HSE06 gives tetragonal BaMoO₄ in I4₁/amd a theoretical E_g of 5.42 eV. In the lab, BaMoO4 (scheelite, I41/a) shows an optical gap of 4.3 eV (powder, solid-state synthesis at 900 C, crystallite size 154 nm, UV-Vis absorption). r2SCAN gives Li2LaIn in Fm-3m a theoretical E_g of 0.00 eV. r2SCAN+rVV10 predicts that tetragonal RuGaAl in P4/mmm has a theoretical E_g of 0.00 eV. r2SCAN+rVV10 predicts that orthorhombic PdCl₂ in Immm has a theoretical E_g of 0.65 eV. HSE06 gives trigonal SrAl₂Si₂O₈ in P3̄ a theoretical E_g of 6.76 eV. HSE06 gives hexagonal NaMgN in P6̄m2 a theoretical E_g of 0.48 eV. HSE06 gives hexagonal H₂Si₂O₃ in P6mm a theoretical E_g of 8.06 eV. HSE06 gives GeTe in I4mm a theoretical E_g of 0.65 eV. When GeTe (R3m) is measured, the optical gap is 0.8 eV (crystalline, approximate absorption edge, probably Burstein-shifted above the true gap). HSE06 predicts that PbI2 in Pnma has a theoretical E_g of 3.00 eV. As measured, PbI2 (P-3m1) has a band gap of 2.5 eV (earlier measurements by other methods). HSE06 gives tetragonal Li₂MgSiTe₄ in I4̄2m a theoretical E_g of 2.28 eV. HSE06 predicts that 2H-MoTe₂ has a theoretical E_g of 1.07 eV. Experimentally, it has a band gap of 1.0 eV (2H, bulk, indirect). HSE06 gives ZrSnS4 in P-3m1 a theoretical E_g of 1.76 eV. HSE06 predicts that orthorhombic NaMnBi in Cmcm has a theoretical E_g of 0.82 eV. r2SCAN+D4 gives tetragonal La₂O₂(SO₄) in I4̄2m a theoretical E_g of 5.42 eV. In the lab, La2O2(SO4) (monoclinic, C2/c) shows a band gap of 5.3 eV. HSE06 gives hexagonal KSnAs in P6₃mc a theoretical E_g of 0.97 eV. In experiments on KSnAs (P63mc), the optical gap is 0.65 eV (from a Tauc plot for an indirect gap, at an unstated temperature, by diffuse reflectance). HSE06 predicts that tetragonal AgO in P4₂/mmc has a theoretical E_g of 0.00 eV. As measured, AgO (monoclinic, P21/c) has a band gap of 0.7 eV. r2SCAN gives Li2Si4O9 in R3 a theoretical E_g of 6.13 eV. r2SCAN+rVV10 gives trigonal CaMn₂Sb₂ in P3̄m1 a theoretical E_g of 0.37 eV. r2SCAN+D4 predicts that monoclinic AuOCl in P2₁/c has a theoretical E_g of 0.66 eV. HSE06 predicts that orthorhombic H₂O in Cmc2₁ has a theoretical E_g of 7.38 eV. In experiments on H2O (ice, P63/mmc), the optical gap is 7.4 eV (ultraviolet absorption edge). HSE06 predicts that orthorhombic TlAgS in Pnma has a theoretical E_g of 1.07 eV. r2SCAN+rVV10 gives monoclinic VO₂F in Cc a theoretical E_g of 1.83 eV. r2SCANh predicts that rhombohedral ordered K₀.₅Na₀.₅IO₃ in R3 has a theoretical E_g of 4.16 eV. r2SCAN+rVV10 gives BaHg2In6 in P4/mmm a theoretical E_g of 0.00 eV. HSE06 predicts that YCuS2 in Pnma has a theoretical E_g of 2.67 eV. r2SCAN gives cubic Na₃Ir₄As₄ in I4̄3m a theoretical E_g of 0.00 eV. HSE06 gives tetragonal Nd₂Ti₂O₅Se₂ in I4/mmm (remark: 4f levels left out) a theoretical E_g of 1.34 eV. HSE06 gives tetragonal LiBiOBr₂ in P4/nmm a theoretical E_g of 3.13 eV. HSE06 gives trigonal Rb₆O₂Te in P3̄1m a theoretical E_g of 1.93 eV. DD-r2SCANH with spin-orbit coupling predicts that TlTi2(PO4)3 in R-3c has a theoretical E_g of 5.17 eV. HSE06 predicts that orthorhombic K₂Ga₂As₂O₇ in Imm2 has a theoretical E_g of 4.76 eV. HSE06 predicts that tetragonal Cs₂HF in P4/mmm has a theoretical E_g of 4.67 eV.